DFT results

* tetragonal B$_4$FeMnW$_4$ [P4/m]: DFT-LDA net spin moment 0.32 μB per atom
* rhombohedral CrF$_{12}$K$_6$Rh [R$\bar{3}$m]: rSCAN net spin moment 0.15 μB per atom
* orthorhombic CoFeNiPd [Pmmm]: PBE+D2 net spin moment 1.43 μB per atom [lab value: Fe0.25Co0.25Ni0.25Pd0.25 (alloy, Fm-3m): saturation moment per atom 1.478 μB (magnetization isotherm at 50 K)]
* α-CoI$_2$: DFT-LDA (remark: not the ground state) net spin moment 0.33 μB per atom